Calculated properties

[MACE-MPA-0 (machine-learned potential)] trigonal ZrNbSi in P3m1: elastic constant C44 = 41.18 GPa, Poisson's ratio (Hill average) = 0.414, longitudinal speed of sound in a polycrystal = 4.539 km/s, transverse speed of sound in a polycrystal = 1.742 km/s, elastic Debye temperature = 218.7 K
[PET-OMAD-S (machine-learned potential)] trigonal AlYO3 in P3m1: elastic constant C44 = 48.31 GPa, Poisson's ratio (Hill average) = 0.328, longitudinal speed of sound in a polycrystal = 5.165 km/s, transverse speed of sound in a polycrystal = 2.613 km/s, elastic Debye temperature = 382.4 K [measured: AlYO3 (Pnma): longitudinal speed of sound = 8.127 km/s (isotropic value from measured K); AlYO3 (perovskite structure, Pnma): transverse speed of sound = 4.57 km/s (polycrystal)]